Calculated properties

Within r²SCAN, La2 N3 Ti1 in C2/c is found to have a volumetric mass density of 6.34 g/cc, an energy above the lowest-energy combination of other phases of 23 meV atom⁻¹, a cohesive energy E_c of 6.13 eV/atom and an electronic density of states at the Fermi level N(E_F) of 0.36 per eV per atom.

The (001) surface plane of Ge1 Sb1 Zr1 in P4/nmm was studied in r²SCAN, where its r2SCAN energy change on adsorption of H2O without dissociation equals -0.24 eV.

The (331) surface of TiB12 in Fm-3m was studied in r²SCAN+rVV10, where its WF equals 4.55 eV.

O9 Sr2 V3 in Cc was studied in r²SCAN+U, where its maximum local magnetic moment equals 0.71 μ_B, its magnetisation μ_0M equals 0.00 T and its energy gain of the FM state over the most stable alternative spin configuration equals -4 meV per magnetic atom.

Ba2 Cl1 Cu1 O2 in R-3m was studied in r²SCAN+rVV10, where its volumetric mass density equals 4.56 g/cc, its energy above the lowest-energy combination of other phases equals -11 meV atom⁻¹ and its cohesive energy E_c equals 4.98 eV/atom.

Ag1 Ga12 Tb4 in Im-3m was studied in r²SCAN, where its compression modulus equals 82 GPa.

Within the study of a defect (r²SCAN, against HSE06's band edges), Cr on Ge's site in HfGeO4 in I41/a is found to have an E_form (mid-gap Fermi level, growth conditions favoring the defect) of 0.56 eV.

Cu23 O24 Sn1 in P-1 was studied in r²SCAN+U, where its shear modulus equals 37 GPa and its modulus of elasticity equals 101 GPa.

Cs2Te2 in P63/mmc was studied in r²SCAN+rVV10, where its volumetric mass density equals 4.32 g/cc and its cohesive energy E_c equals 2.70 eV/atom.

Within r²SCAN, the (110) surface plane of barium metal (Ba) in Im-3m is found to have a r2SCAN energy change on adsorption of NH3 without dissociation of -0.52 eV.

Within HSE, calcium tungsten oxide (CaWO4) in P2/c is found to have a net magnetization of 0.00 μ_B/atom.

C3 Ti1 V2 in C2/m was studied in r²SCAN, where its net magnetization equals 0.00 μ_B/atom.

Within r²SCAN, the (20-21) surface plane of 4H hexagonal perovskite barium rhodate is found to have a surface energy σ of 1.03 J m-2.

Within r²SCAN+U+rVV10, chromium orthovanadate-III is found to have a shear modulus of 63 GPa and a modulus of elasticity of 159 GPa.

The (111) surface plane of half-Heusler MgPdSb in F-43m was studied in r²SCAN+rVV10, where its surface energy σ equals 1.08 J m-2.

Within r²SCAN+rVV10, the (401) surface of Sb3Te2S2 in C2/m is found to have a surface energy σ of 0.27 J m-2.

Within r²SCAN+rVV10, the (110) surface of HgCd2SeS2 in Cmc21 is found to have a valence band maximum below the vacuum level of 6.08 eV.

Hf2 N1 Zn1 in Cmcm was studied in r²SCAN, where its ΔH_f equals -1.12 eV/atom.

Within r²SCAN, KBiSe2 in R-3m is found to have a calculated electronic band gap of 1.46 eV. Experimentally, it has a band gap of 1.09 eV (powder, diffuse reflectance).

Within band alignment in G0W0 (on r²SCAN's bands), the (10-14) surface plane of K1 La1 Te2 in R-3m (atoms: as cut) is found to have an E_vac − E_VBM at the G0W0 level of 5.41 eV and an E_vac − E_CBM (G_0W_0) of 2.74 eV.

Vac_N[0] in Ge1 N1 Sc2 in P63/mmc was studied in r²SCAN, where its change in net spin moment caused by a single vacancy equals 0.00 μ_B.

F6 Mn2 Pb1 in Pnma was studied in r²SCAN+U, where its volumetric mass density equals 5.40 g/cc and its energy above the lowest-energy combination of other phases equals 3 meV atom⁻¹.

Within r²SCAN, AgGa16Sn7O32 in Cm is found to have a compression modulus of 57 GPa.

B1 Si3 Ti5 in P63/mcm was studied in r²SCAN, where its net magnetization equals 0.00 μ_B/atom.

The (010) surface plane of double perovskite Sr2NiUO6 was studied in band alignment (HSE06, as a correction to r²SCAN+U+rVV10) (remark: about 1.9 eV more on a face of like energy), where its HSE06 conduction band offset relative to InP for the most stable surface equals 0.73 eV.

O5 Ta1 W1 in C2/c was studied in r²SCAN+U, where its compression modulus equals 226 GPa.

Within r²SCAN+rVV10, AgPtAsS2 in Cmc21 is found to have a net magnetization of 0.00 μ_B/atom.

ordered In0.875Al0.125Sb in F-43m was studied in r²SCAN+rVV10, where its elongation of the equilibrium morphology equals 1, its Wulff shape flatness equals 1, its fractional area of the dominant set of symmetry-equivalent faces on the Wulff polyhedron equals 84 %, its area-weighted mean surface energy from the Wulff construction equals 0.587 J m-2, its E_f of a 5 nm nanoparticle equals -0.041 eV/atom and its particle sphericity from the Wulff construction equals 0.94.

Within r²SCAN, AgHgSe in C2/m is found to have a calculated direct band gap of 1.34 eV.

Within r²SCAN, Al20 Cr2 U1 in Fd-3m is found to have a mean atomic volume of 16.0 Å³/atom.

Within r²SCAN+rVV10, the (101) surface plane of Al6 Mo1 Zr1 in P4/mmm is found to have a WF of 4.31 eV.

K1 Te2 Y1 in R-3m was studied in r²SCAN+rVV10, where its net magnetization equals 0.00 μ_B/atom.